With PBEsol, we obtain for ordered CdS<sub>0.5</sub>Te<sub>0.25</sub>Se<sub>0.25</sub> [No. 115] an a-axis length of 4.296 Å, a unit-cell edge length c of 24.12 Å, a crystallographic density D<sub>x</sub> of 5.373 g cm⁻³ and an average nearest-neighbour interatomic distance of 2.590 Å.
With SevenNet-0 (machine-learned potential), we obtain for MgMnGe<sub>2</sub>N<sub>4</sub> [No. 8] (remark: without LO-TO splitting) a highest-frequency Γ mode without LO–TO splitting of 745 1/cm.
Calculations on orthorhombic zinc silicon nitride [No. 33] with r2SCAN yield a volume per atom of 10.3 A^3/atom.
With PBE, we obtain for PbPdO2 [Imma] (+1.5% uniaxial strain along [001]) a maximum first-shell bond length around oxygen of 2.061 Å and a mean lateral strain ε<sub>lat</sub> of -0.480 %.
With PBEsol, we obtain for strontium cadmium sulfide (SrCd<sub>4</sub>S<sub>5</sub>) [No. 166] (remark: doubtful) a reciprocal of the direction-averaged inverse hole effective mass of 0.544 m_e.
With r2SCAN, we obtain for LiAgSbNbO<sub>6</sub> [No. 146] a computed E<sub>g</sub>^dir of 2.241 eV.
With r2SCAN, we obtain for ordered PbZr<sub>0.5</sub>Ti<sub>0.5</sub>O<sub>3</sub> [No. 44] (sheared by +0.75% between the [001] and [010] axes) an average nearest-neighbour interatomic distance of 2.046 Å, a distance from oxygen to the closest atom in its first coordination shell of 1.882 Å and a maximum first-shell bond length around oxygen of 2.137 Å.
Calculations on fcc iridium with AM05 yield an elastic constant C<sub>44</sub> of 292.8 GPa, a ν<sub>H</sub> of 0.237, a longitudinal sound speed in the polycrystalline material of 5.644 km/s, a transverse acoustic velocity v<sub>T</sub> in polycrystalline form of 3.312 km/s and a Debye temperature derived from elastic moduli of 454.1 K. In the lab, it shows a C44 of 256 GPa (fcc, 298 K), a Poisson's ratio of 0.26, a longitudinal speed of sound of 5285 m/s (polycrystal, 293 K), a transverse speed of sound of 3.145 km/s (298 K, quasi-isotropic) and a Debye temperature of 420 K (low-temperature value).
With PET-OMAD-S (machine-learned potential), we obtain for intermetallic Pt<sub>3</sub>Cd<sub>3</sub>Ga<sub>2</sub> [No. 25] a formation energy of -0.20 eV atom⁻¹.
With HSE06@PBE, we obtain for barium aluminum hafnium oxide (BaAl<sub>2</sub>HfO<sub>6</sub>) [No. 123] (in the unit cell of SrAl<sub>2</sub>HfO<sub>6</sub>) a computed bandgap of 3.92 eV.
With rev-vdW-DF2, we obtain for tin scandium telluride (SnSc<sub>2</sub>Te<sub>4</sub>) [No. 166] (in the unit cell of GeSc<sub>2</sub>Te<sub>4</sub>) (remark: doubtful: the gap is so narrow that the bands may be inverted) a reciprocal of the direction-averaged inverse hole effective mass of 0.655 m_e.
With LDA, we obtain for GaB<sub>5</sub>N<sub>3</sub>P<sub>3</sub> [No. 187] (under an applied pressure of 2 GPa) a m<sub>e</sub>* of 0.36 m_e.
Calculations on Zr<sub>3</sub>GeO<sub>8</sub> [No. 12] with PBE yield a lowest zone-center optical phonon frequency (negative if imaginary) of 61.10 1/cm, an average high-frequency dielectric constant of 5.073 and a zero-frequency electronic refractive index (directional average) of 2.252.
Calculations on Pb<sub>2</sub>ZnS<sub>2</sub>Te [No. 107] with PBEsol yield a near-Fermi-level density of states (DOS, window half-width ≈ 0.2 eV) of 0.202 states/eV per atom.
Calculations on intermetallic NiW [No. 123] with rSCAN yield a computed bandgap of 0.00 eV.
With PBE+D3(BJ), we obtain for hafnium tin sulfide (HfSnS<sub>4</sub>) [No. 164] an a-axis length of 3.636 Å, a unit-cell edge length c of 11.59 Å, a crystallographic density D<sub>x</sub> of 5.321 g cm⁻³, an average nearest-neighbour interatomic distance of 2.561 Å, a distance from sulfur to the closest atom in its first coordination shell of 2.548 Å and a maximum first-shell bond length around sulfur of 2.574 Å.